Task: estimate the r2SCAN result for VNi6Si in P4/mmm, No. 123 (ε_[100] = +1.6%, uniaxial).
Answer: volume 11 Å³/atom

Task: estimate the r2SCAN result for K3SiH7 in P4/mbm, No. 127.
Answer: hole mass (harmonic mean over directions) 1.591 m_e

Q: What does TASK give for LaSrO2Br in I4mm, No. 107?
A: The calculated band gap is 5.5 eV.

Task: estimate the CHGNet 0.3.0 (machine-learned potential) result for K2BaIrO5 in Immm.
Answer: volume 17 Å³/atom

Task: estimate the BEEF-vdW result for Ta2Ru3CrN6 in C2/m, No. 12.
Answer: density of states within about 0.4 eV of the Fermi level 0.778 states/eV per atom

Q: What does AM05 give for SrPdIn in P-62m, No. 189 (remark: doubtful)?
A: The density of states within about 0.2 eV of the Fermi level is 0.534 states/eV per atom.

Q: What does HSE06 give for Ba2ZnBi2 in Ibam, No. 72 (ε_[010] = -1.2%, uniaxial)?
A: The lattice constant a is 7.381 Å, the lattice constant b is 14.28 Å, the lattice constant c is 7.154 Å, the density is 6.677 g/cm³, the mean distance to the nearest neighbour is 3.080 Å and the shortest distance from Ba to its first shell of neighbours is 3.411 Å.
As measured, Ba2ZnBi2 (Ibam) has a = 7.28, b = 14.325, c = 7.089 Å (200 K, diffraction, on the paper's own axes).

Q: What does B3PW91 give for Kr in Fm-3m?
A: The calculated smallest direct gap is 9.217 eV.
Measurements on Kr (solid, Fm-3m) find a band gap of 11.7 eV (from Wannier series limit, n=2 and 3 lines, optical exciton series).

Task: estimate the PBEsol result for MgLa2CoCu in P4/mmm (on the lattice of MgLa2CoAg).
Answer: magnetic moment 0.0 μB/atom

Q: What does PBEsol give for Y2Pt3PdCd2 in P3m1?
A: The density of states within about 0.2 eV of the Fermi level is 0.397 states/eV per atom, the shear modulus (Hill average) is 41.10 GPa, the Young's modulus (Hill average) is 111.4 GPa, the elastic constant C11 is 189.9 GPa, the elastic constant C12 is 113.9 GPa and the elastic constant C13 is 89.61 GPa.

Task: estimate the PBEsol result for HfMo3N4 in C2/m (-3% uniaxial strain along [001]).
Answer: volume 10 Å³/atom

Q: What does LDA give for boron iodide in P63/m, No. 176 (8 GPa)?
A: The hole mass (harmonic mean over directions) is 0.471 m_e.

Q: What does PBEsol give for SrPb4Se4S in Immm, No. 71 (-3% biaxial strain parallel to (100))?
A: The hole mass (harmonic mean over directions) is 0.167 m_e, the energy relative to the unstrained cell is 17.19 meV/atom and the mean in-plane stress, positive in tension is -3.358 GPa.

Task: estimate the r2SCAN result for PbHg3Te4 in P-43m, No. 215.
Answer: formation energy -0.2 eV/atom

Task: estimate the RPA@r2SCAN result for Sc4PdAg3 in P4/mmm, No. 123.
Answer: formation energy -0.4 eV/atom

Task: estimate the mBEEF result for Pb3HgS2Se2 in R3m (remark: doubtful: it includes the strain energy of another functional's geometry).
Answer: formation energy -0.4 eV/atom

Q: What does PBE+U give for RbK2FeF6 in P21/c, No. 14?
A: The lattice constant a is 6.265 Å, the lattice constant b is 6.527 Å, the lattice constant c is 10.90 Å and the β of the conventional cell is 124.9 °.

Q: What does LDA give for Rh2CoGe in I4/mmm, No. 139?
A: The magnetic moment is 0.5 μB/atom.

Task: estimate the r2SCAN+SOC result for Li2Y2SiS6 in Cc (remark: doubtful).
Answer: hole mass (harmonic mean over directions) 1.329 m_e

Q: What does r2SCAN give for MgSc2Ni in P4/mmm, No. 123?
A: The volume is 20 Å³/atom.

Q: What does MS-B86bl give for NiPtCu6 in P4/mmm, No. 123?
A: The density of states within about 0.2 eV of the Fermi level is 0.548 states/eV per atom.

Q: What does r2SCAN give for Sc3AlO6 in R3, No. 146 (remark: doubtful)?
A: The hole mass (harmonic mean over directions) is 1.412 m_e.

Task: estimate the PBEsol result for CrPt2In in P4/mmm, No. 123.
Answer: volume 16 Å³/atom

Q: What does GLLB-SC give for cotunnite hafnium dioxide (+3% biaxial (001) strain at constant perpendicular cell length)?
A: The electron effective mass is 1.07 m_e.